Calculated properties

With r²SCAN+U+rVV10, we obtain for GeNi₆O₈ (Cmmm) an atomic volume of 9 Å³ per atom.
Calculations on Ni₂O₇TlY (Imma) with r²SCAN+U yield a net magnetization of 0.0 μB/atom.
With Boltzmann transport in two models of scattering (r²SCAN's bands fitted to HSE06's, with spin-orbit coupling), we obtain for cadmium diarsenide (I4₁22) (temperature: 900, bands: hse06, doping: 19) a two-signed Seebeck coefficient at 900 K of -227 μV/K.
In the lab, InGa4N5 (alloy, P63mc) shows a thermal conductivity of 4.7 W/(m K) (film, doped, 125 nm, along c, 295 K, time-domain thermoreflectance). Calculations on InGa4N5 (I-4m2) (temperature: 300) with DFT (r2SCAN) yield a maximum directional lattice thermal conductivity at 300 K from the Boltzmann transport equation with r2SCAN of 107.71 W m-1 K-1, a direction-averaged phonon thermal conductivity of the isotopically pure crystal at 300 K from the Boltzmann transport equation with r2SCAN of 105.12 W m-1 K-1, a τ_4ph⁻¹/τ_tot⁻¹ for heat-carrying modes (r2SCAN-BTE, T = 300 K) of 5.0 %, a cutoff MFP giving half of the total lattice thermal conductivity at 300 K by the BTE with the r2SCAN meta-GGA of 156.3 nm, a lattice thermal conductivity along the a axis at 300 K from the Boltzmann transport equation with r2SCAN of 107.71 W m-1 K-1 and a lattice thermal conductivity along the b axis at 300 K (BTE, r2SCAN) of 107.71 W m-1 K-1.
With DFT (r2SCAN), we obtain for TaW3 (Imma) a crystallographic density Dx of 18.61 g cm⁻³, an E_coh per atom of 8.06 eV per atom and a DOS at EF of 0.362 per eV per atom.
With DFT (r2SCAN), we obtain for a (010) slab of CaDy₂N₆Ta₂W (Pnma) a surface energy σ of 1.8 J/m^2.
Calculations on BeLiP (P6₃mc) (temperature: 300, grain: 20) with r²SCAN+rVV10 yield a maximum directional lattice thermal conductivity at 300 K from the Boltzmann transport equation with r2SCAN of 12.41 W m-1 K-1, a direction-averaged phonon thermal conductivity of the isotopically pure crystal at 300 K from the Boltzmann transport equation with r2SCAN of 12.46 W m-1 K-1, a τ_4ph⁻¹/τ_tot⁻¹ for heat-carrying modes (r2SCAN-BTE, T = 300 K) of 7.4 %, a cutoff MFP giving half of the total lattice thermal conductivity at 300 K by the BTE with the r2SCAN meta-GGA of 20.7 nm, a lattice thermal conductivity along the a axis at 300 K from the Boltzmann transport equation with r2SCAN of 12.41 W m-1 K-1 and a lattice thermal conductivity along the b axis at 300 K (BTE, r2SCAN) of 12.41 W m-1 K-1.
With DFT (r2SCAN), we obtain for a (116) slab of CuSiTa (I4/mmm) a surface energy σ of 2.0 J/m^2.
Calculations on a (1-10) slab of Br₂ClI₃NbTl (P1) with r²SCAN+rVV10 yield a surface energy σ of 0.2 J/m^2.
With r²SCAN+U, we obtain for O₈TiW₃ (P6₃mc) a bulk modulus B of 173 GPa.
Calculations on Au₄S₆Sn (C2/m) (temperature: 300) with Boltzmann equation in PET-MAD, on a structure that the potential relaxed and DFT didn't yield a direction-averaged lattice thermal conductivity at 300 K from the phonon BTE with a machine-learning interatomic potential of 4.70 W m-1 K-1, a BTE-calculated κ_latt in the direction of easiest heat flow at 300 K (ML interatomic potential) of 7.27 W m-1 K-1, a MLIP-BTE phonon thermal conductivity at 300 K, minimised over all directions of 1.69 W m-1 K-1, a κL anisotropy (max/min) at 300 K from the phonon BTE with an ML potential of 4.31, an orientation-averaged phonon thermal conductivity at 300 K excluding phonon-isotope scattering (BTE with MLIP force constants) of 4.73 W m-1 K-1 and a MLIP-predicted mean relative line width of the phonon modes at 300 K from the Peierls-Boltzmann equation of 1.20 %.
With DFT (r2SCAN), we obtain for CsVN2 (C2/c) an atomic volume of 23 Å³ per atom.